[PBEsol] Ca6ZrSe8 in No. 225, neutral missing Se atom (V_Se) (5-fold site), cell size N_atoms = 30 (remark: doubtful: the moment doesn't fit the electron count, so bands are partly filled on this k-mesh): computed widest gap near the Fermi level = 1.239 eV, computed gap between filled and empty levels = 0.000 eV
[r2SCAN] tetragonal PbTiO3 in P4mm, Si substituting for Pb, 1 in 8: computed widest gap near the Fermi level = 1.518 eV, computed gap between filled and empty levels = 0.607 eV
[HSE06] ZnAl2SnO6 in No. 146, Pb dopant on a Sn site (Pb_Sn), 1 of 4 replaced: computed widest gap near the Fermi level = 3.845 eV, computed gap between filled and empty levels = 3.845 eV
[HSE06+D3(BJ)] ordered Mg0.75Zn0.25SiN2 in No. 1, O dopant on a N site (O_N) (site 2 of 8), 6.25% O doping: computed widest gap near the Fermi level = 3.233 eV, computed gap between filled and empty levels = 0.784 eV, net spin moment of the cell = 0.998 μB, largest spin moment on one atom = 0.225 μB
[DD-r2SCANH] Cs2AlF5 in No. 123: computed widest gap near the Fermi level = 11.42 eV, computed gap between filled and empty levels = 11.42 eV
[HSE06] KRhTe2 in No. 166, neutral O at an interstitial site (O_i), cell size N_atoms = 28: computed widest gap near the Fermi level = 1.057 eV, computed gap between filled and empty levels = 1.057 eV
[HSE06] delafossite CuInO2 in R-3m, Rh substituting for In, 1 in 7: computed widest gap near the Fermi level = 1.953 eV, computed gap between filled and empty levels = 1.953 eV
[MS2] Ga6Al2P5As3 in Pm: computed widest gap near the Fermi level = 1.495 eV, computed gap between filled and empty levels = 1.495 eV
[optB86b-vdW] FrBrCl3 in P1: computed widest gap near the Fermi level = 2.426 eV, computed gap between filled and empty levels = 2.426 eV
[HSEsol] ScSbSe2Te, two-dimensional structure: computed widest gap near the Fermi level = 1.481 eV, computed gap between filled and empty levels = 1.481 eV
[HISS] NaCuZr2F11 in P-1, neutral F vacancy (site 3 of 6), 30-atom cell: computed widest gap near the Fermi level = 2.873 eV, computed gap between filled and empty levels = 0.265 eV, net spin moment of the cell = 1 μB, largest spin moment on one atom = 0.883 μB
[DD-PBE0] SrLu2O4 in Fddd, K substituting for Sr, 1 in 4: computed widest gap near the Fermi level = 4.567 eV, net spin moment of the cell = 1 μB, largest spin moment on one atom = 0.185 μB
[LDA] thortveitite-type In2Si2O7, Br dopant on an O site (Br_O) (site 3 of 3), 1 of 28 replaced: computed widest gap near the Fermi level = 2.322 eV, computed gap between filled and empty levels = 0.000 eV
[DSH] LaSF in No. 62, O dopant on a F site (O_F), 1 of 8 replaced (remark: doubtful): computed widest gap near the Fermi level = 2.806 eV; vs measured: undoped LaSF (tetragonal, PbFCl type, P4/nmm): optical gap = 3.0 eV (diffuse reflectance)
[CAM-B3LYP] Ba6Ni5O15 in R32, neutral Ni vacancy (site 1 of 3), 26-atom cell (remark: doubtful: the run may have ended in a false, metastable or unconverged electronic or spin state): computed widest gap near the Fermi level = 1.855 eV, computed gap between filled and empty levels = 1.561 eV, largest spin moment on one atom = 0.323 μB
[revPBE0] CsMnCl3 in No. 221, neutral missing Cs atom (V_Cs), cell size N_atoms = 40: computed widest gap near the Fermi level = 4.280 eV, net spin moment of the cell = 1 μB, largest spin moment on one atom = 4.521 μB
[PBEsol] Sr2Cd11C13N26 in No. 2, distant dopant pair: computed widest gap near the Fermi level = 2.427 eV, computed gap between filled and empty levels = 2.427 eV
[r2SCAN0] chalcopyrite CdSiAs2, Fe dopant on a Si site (Fe_Si), 25% Fe doping: computed widest gap near the Fermi level = 0.701 eV, computed gap between filled and empty levels = 0.000 eV, net spin moment of the cell = 4 μB, largest spin moment on one atom = 3.778 μB; vs measured: undoped CdSiAs2 (chalcopyrite, I-42d): band gap = 1.55 eV (298 K, direct)
[PBE0+SOC] Ca4LaB3O10 in No. 8, S dopant on an O site (S_O) (site 2 of 6), 10% S doping: computed widest gap near the Fermi level = 5.511 eV, computed gap between filled and empty levels = 5.511 eV
[HSE06] ordered Ge0.75Si0.25 in No. 51, Sb dopant on a Ge site (Sb_Ge) (site 1 of 3), 1 of 24 replaced: computed widest gap near the Fermi level = 0.715 eV, computed gap between filled and empty levels = 0.000 eV
[HSE06] Ag2HgSiSSe3 in No. 8, Te dopant on a S site (Te_S), 1 of 4 replaced: computed widest gap near the Fermi level = 0.798 eV, computed gap between filled and empty levels = 0.798 eV
[OFR2] Al3NP2 in Imm2, O substituting for N, 1 in 9: computed widest gap near the Fermi level = 0.579 eV, computed gap between filled and empty levels = 0.000 eV
[mBJ] Cd2Zn2S3Te in Pm, Ga substituting for Zn (next to 3 S and 1 Te), 1 in 8: computed widest gap near the Fermi level = 1.441 eV, computed gap between filled and empty levels = 0.000 eV
[SCAN+rVV10] wurtzite-derived Zn3MoN4, W dopant on a Mo site (W_Mo), 1 of 4 replaced: computed widest gap near the Fermi level = 2.455 eV, computed gap between filled and empty levels = 2.455 eV
[HSE06] B3 MgTe, Zr dopant on a Mg site (Zr_Mg), 1 of 16 replaced: computed widest gap near the Fermi level = 2.062 eV, computed gap between filled and empty levels = 1.220 eV, net spin moment of the cell = 2 μB, largest spin moment on one atom = 1.326 μB; vs measured: undoped MgTe (F-43m): band gap = 3.5 eV (quoted in the Experimental column of Table 1)
[TPSSh] K2P3 in Fddd, neutral P vacancy (site 1 of 2), 40-atom cell (remark: doubtful): computed widest gap near the Fermi level = 0.864 eV
[PBEsol] wurtz-kesterite Ag2ZnSiS4, Cu dopant on a Zn site (Cu_Zn), 1 of 4 replaced (remark: doubtful: the moment doesn't fit the electron count, so bands are partly filled on this k-mesh): computed widest gap near the Fermi level = 1.524 eV, computed gap between filled and empty levels = 0.000 eV; vs measured: undoped Ag2ZnSiS4 (monoclinic, Pc): band gap = 3.28 eV (direct)
[HSE06] wurtzite-derived BeSiN2, B dopant on a Be site (B_Be), 1 of 8 replaced: computed widest gap near the Fermi level = 6.119 eV, computed gap between filled and empty levels = 0.000 eV
[HSE06] kesterite-type Cu2ZnSnSe4, Ge dopant on a Sn site (Ge_Sn), 1 of 4 replaced (remark: doubtful): computed widest gap near the Fermi level = 0.853 eV; vs measured: undoped Cu2ZnSnSe4 (I-4): band gap = 1.0 eV (direct)
[HSE06] Sr2AlNbO6 in Fm-3m, Pt substituting for Nb, 1 in 4: computed widest gap near the Fermi level = 2.981 eV, computed gap between filled and empty levels = 0.857 eV, net spin moment of the cell = 1 μB, largest spin moment on one atom = 0.445 μB
[HSE06+D3(BJ)] BaRh2F12 in No. 2: computed widest gap near the Fermi level = 2.178 eV, computed gap between filled and empty levels = 1.994 eV, largest spin moment on one atom = 1.135 μB
[HSE06] ordered Sn0.25Ge0.75O2 in No. 10, Cl dopant on an O site (Cl_O) (site 3 of 4), 1 of 32 replaced: computed widest gap near the Fermi level = 2.643 eV, computed gap between filled and empty levels = 0.000 eV